PBEsol run on BN [F-43m], +3.6% strain applied along the [001] axis finished: Hill-averaged shear modulus G_H = 370.0 GPa, Hill-averaged Young's modulus = 822.6 GPa, strain energy = 16.96 meV/atom, uniaxial stress (tension positive) = 26.09 GPa, Poisson's ratio (Hill) = 0.112; vs observed: BN (F-43m): Poisson's ratio = 0.12 (single crystal, dense-aggregate value from single-crystal elastic constants); unstrained BN (cubic, F-43m): shear modulus = 409 GPa, Young's modulus = 850 GPa (ceramic, 298 K)
PBEsol+D3(BJ) run on SrNa intermetallic [Pm-3m] finished: heat of formation = 0.0 eV atom⁻¹
r²SCAN run on HgAl2Te4 (mercury aluminum telluride) [I-4] finished: calculated minimum direct band gap = 1.655 eV
r²SCAN run on InGaNAs [P3m1] (remark: doubtful) finished: average band velocity magnitude at E_F = 3.441 10⁵ m/s